compound & space group & case & theory & remark & result & experiment \\
\hline
TiSn$_{2}$O$_{4}$ & P$\bar{3}$m1, trigonal & - & hybrid DFT (HSE06) & - & lowest optical phonon at the zone centre (negative if imaginary) -213.6 cm⁻¹ & - \\
SnInAg & P2/m, monoclinic & - & DFT (PBEsol) & - & bulk modulus 63 GPa & - \\
La7Al & Fm-3m & - & mBEEF & - & formation energy -0.06 eV per atom & - \\
HfZr3S3Se5 & P3m1 & - & HSE06+D3(BJ) & - & lowest optical phonon at the zone centre (negative if imaginary) 21.09 cm⁻¹ & - \\
Rb2ZnI3Cl & Immm & - & DFT (PBEsol) & - & formation energy -1.31 eV per atom & - \\
HgMg3Se3Te & P3m1 & -1.2% biaxial strain in the (11-20) plane & DFT (PBEsol) & - & lowest optical phonon at the zone centre (negative if imaginary) 21.29 cm⁻¹ & - \\
NaLiScMnSe4 & P2/m & - & DFT-LDA & - & net magnetic moment 0.50 μB per atom & - \\
LaAg4In & Cmmm & - & SOGGA & - & formation energy -0.25 eV per atom & - \\
Pt$_{3}$CaB$_{2}$ & P6/mmm, hexagonal & - & SevenNet-l3i5 (machine-learned potential) & - & elastic constant C44 20.86 GPa; Poisson's ratio (Hill average) 0.401; longitudinal speed of sound in a polycrystal 4.257 km/s; transverse speed of sound in a polycrystal 1.731 km/s; elastic Debye temperature 240.1 K & - \\
ZnCsP & P6$_{3}$/mmc, hexagonal & - & WC & - & formation energy -0.42 eV per atom & - \\
HfAgPtZn & I-4m2 & - & DFT (r2SCAN) & - & density of states within about 0.2 eV of the Fermi level 0.502 states/eV per atom; mean Fermi velocity 5.402 10⁵ m/s; Drude plasma energy (mean over directions) 4.873 eV; Drude plasma energy (in the basal plane) 4.888 eV; Drude plasma energy (along c) 4.845 eV; resistivity times mean free path, ρλ (mean over directions) 12.15 10⁻¹⁶ Ω m² & - \\
CoNiTa & P6$_{3}$/mmc, hexagonal & with the lattice vectors of TaIrCo & DFT (PBEsol) & - & density of states within about 0.2 eV of the Fermi level 0.937 states/eV per atom; largest spin moment on one atom 0.000 μB & - \\
ZnCu$_{3}$Sc$_{2}$ & P$\bar{3}$m1, trigonal & with the lattice vectors of Sc$_{2}$Ir$_{3}$Zn & SG4 & - & density of states within about 0.2 eV of the Fermi level 0.619 states/eV per atom & - \\
VAg$_{2}$PO$_{6}$ & C2/m, monoclinic & - & HSE06+BSE & - & binding energy of the lowest direct exciton 0.856 eV; energy of the lowest bright exciton 2.777 eV & - \\
Bi$_{2}$CaO$_{6}$ & P$\bar{3}$1m, trigonal & +1% (0001) biaxial strain & BLYP+D3(BJ) & doubtful: it relaxed to a cell whose proportions differ from the given one's by over 8% & calculated smallest direct gap 0.216 eV & - \\
NaCsSe & P4$_{2}$/mmc, tetragonal & - & revM11 & - & calculated band gap 5.56 eV & - \\
Nb$_{3}$TaAs$_{4}$P$_{4}$ & P1, triclinic & - & DFT (PBEsol) & - & volume 16.7 Å³ per atom & - \\
TaZrGe₂Si₂ & C2/m & - & hybrid DFT (HSE06) & - & density of states within about 0.2 eV of the Fermi level 0.360 states/eV per atom & - \\
WNbGe$_{2}$Si$_{2}$ & P4mm, tetragonal & - & MS-PBEl & - & formation energy -0.27 eV per atom & - \\
In₃GaAlP₅ & R3m, #160 & - & PET-MAD-S 1.6 (machine-learned potential) & without LO-TO splitting & highest zone-center phonon frequency 445 cm⁻¹ & - \\
half-Heusler RuZrTe & - & - & DFT-LDA & doubtful & mean electron effective mass 0.40 electron masses & - \\
S & P4$_{2}$/mnm, tetragonal & - & r2SCAN+D3(BJ) & - & density 2.353 g/cm³; mean distance to the nearest neighbour 1.885 Å; lattice constant a 5.495 Å; mean distance from the S site to its first shell of neighbours 1.885 Å & S (rhombic α, Fddd): density = 2.07 g/cm³ (293 K) \\
NaPS$_{2}$ & C2/c, monoclinic & - & DFT (r2SCAN) & - & calculated band gap 1.50 eV & - \\
Mg2CdZnTe4 & Pmm2 & - & PET-MAD-S 1.6 (machine-learned potential) & - & formation energy -0.83 eV per atom & - \\
AlGa$_{2}$As$_{3}$ & P3m1, trigonal & - & hybrid DFT (HSE06) & - & lowest optical phonon at the zone centre (negative if imaginary) 40.75 cm⁻¹ & - \\
L12 Pd$_{3}$Ti & - & +1% (001) biaxial strain & hybrid DFT (HSE06) & - & calculated band gap 0.00 eV & - \\
GaCu$_{2}$ScO$_{4}$ & P$\bar{3}$m1, trigonal & +2.25% (0001) biaxial strain & DFT (PBEsol) & without LO-TO splitting & highest zone-center phonon frequency 737 cm⁻¹ & - \\
Li$_{3}$As & Pm$\bar{3}$n, cubic & with the lattice vectors of Li$_{3}$P & DFT (PBEsol) & doubtful & mean electronic relative permittivity 9.643; long-wavelength refractive index (mean over directions) 3.105 & unstrained Li3As (P63/mmc): refractive index = 2.28 (at 589 nm, only one index listed) \\
GaSrSi & P$\bar{6}$m2, hexagonal & - & hybrid DFT (HSE06) & - & density of states within about 0.4 eV of the Fermi level 0.302 states/eV per atom & - \\
Be$_{3}$Cd$_{3}$S$_{5}$Te & P3m1, trigonal & - & DFT (PBEsol) & without LO-TO splitting & highest zone-center phonon frequency 630 cm⁻¹ & - \\
rock-salt TaC & - & -1.6% (110) biaxial strain & N12 & - & volume 10.5 Å³ per atom & unstrained TaC (Fm-3m): volume = 11.04 Å³/atom (diffraction) \\
Ar & Pm$\bar{3}$n, cubic & under 1.5 GPa pressure & rVV10 & - & calculated smallest direct gap 8.160 eV & Ar (fcc, Fm-3m) at ambient pressure: band gap = 14.19 eV \\